First-principles data

GaIn2P2As (100) surface (Imm2, No. 44), 4.2 Å thick
functional: HSE06@PBE
computed band gap: 2.45 eV

GeSi15 (Amm2, No. 38)
functional: PBEsol
computed widest gap near the Fermi level: 0.447 eV
computed gap between filled and empty levels: 0.447 eV

NaBiS2 (R-3m), (11-20) surface, 8.1 Å film
functional: HSE06
computed smallest direct gap: 2.755 eV
measured: NaBiS2 (alloy, Fm-3m): band gap 1.4 eV (nanostructure, optical absorption)

Na2Ag2OTe (100) surface (Cmm2, No. 35), 8.2 Å thick
functional: PBE
mean distance to the nearest neighbour: 2.236 Å
distance between the film's outermost nuclei: 4.897 Å
shortest distance between two atoms: 2.102 Å

Rh (Fm-3m)
functional: PBE
density of states within about 0.2 eV of the Fermi level: 1.274 states/eV per atom
mean Fermi velocity: 6.192 10⁵ m/s

GaIn3Te4 (I-42m, No. 121), Al at the Ga position, site fraction 1/4
functional: r2SCAN
substitution energy: -0.43 eV

Cu3InO2 (0001) surface (R-3m, No. 166), 6.5 Å thick
functional: PBE+U+D3(BJ)
ionization energy: 4.83 eV

K2NiF4-type cesium tetrachlorocadmate (100) surface, 13.4 Å thick
functional: PW91
electron affinity: 3.14 eV